1. W-Mn-Sn compound WMn₂Sn (Fm-3m), (001) in-plane biaxial strain of +3.6%: DFT-PBE mass density 11.60 g/cm^3, average nearest-neighbour interatomic distance 2.679 angstrom, minimum first-shell distance around Mn 2.679 angstrom, maximum first-shell Mn–neighbour separation r_max 2.679 angstrom, out-of-plane strain ε⊥ for the (001) orientation -2.671 %
2. Mn-Pd compound MnPd (Pm-3m): DFT (LDA) (remark: not the ground state) mass density 9.646 g/cm^3, average nearest-neighbour interatomic distance 2.623 angstrom, lattice parameter along the a axis 3.029 angstrom, average distance from the Pd site to its 8 nearest neighbors 2.623 angstrom; vs measured: a = 3.16 Å (β, CsCl type, approximate)
3. WCrN₂ (tungsten chromium nitride) (P3m1): DFT-PBEsol mass density 10.08 g/cm^3, average nearest-neighbour interatomic distance 1.874 angstrom, lattice parameter along the a axis 2.985 angstrom, lattice constant c 5.636 angstrom, average distance from the Cr site to its 4 nearest neighbors 1.834 angstrom
4. NbCo (Pm-3m): DFT-PBEsol mass density 8.965 g/cm^3, average nearest-neighbour interatomic distance 2.634 angstrom, lattice parameter along the a axis 3.041 angstrom, average distance from the Nb site to its 8 nearest neighbors 2.634 angstrom
5. Pb₂NbSnO₆ (lead niobium tin oxide) (P4mm): DFT-PBEsol mass density 8.277 g/cm^3, average nearest-neighbour interatomic distance 2.097 angstrom, lattice parameter along the a axis 4.029 angstrom, lattice constant c 8.924 angstrom, average distance from the Nb site to its 6 nearest neighbors 2.031 angstrom
6. Sr₂Cu₃O₄Cl₂ (I4/mmm): DFT-PBEsol mass density 4.468 g/cm^3, average nearest-neighbour interatomic distance 2.248 angstrom, lattice parameter along the a axis 5.420 angstrom, lattice constant c 12.67 angstrom, average distance from the Cl site to its 6 nearest neighbors 3.090 angstrom; vs measured: a = 5.457, c = 12.52 Å
7. Sn₂HfSiO₈ (P2): DFT-r2SCAN mass density 7.298 g/cm^3, average nearest-neighbour interatomic distance 1.896 angstrom, lattice parameter along the a axis 4.625 angstrom, cell length b 5.571 angstrom, lattice constant c 5.052 angstrom, β (conventional cell) 91.10 degrees
8. La₃AlO₆ (lanthanum aluminum oxide) (P3m1): DFT-PBE mass density 5.995 g/cm^3, average nearest-neighbour interatomic distance 2.257 angstrom, lattice parameter along the a axis 3.815 angstrom, lattice constant c 11.86 angstrom, average distance from the Al site to its 4 nearest neighbors 2.105 angstrom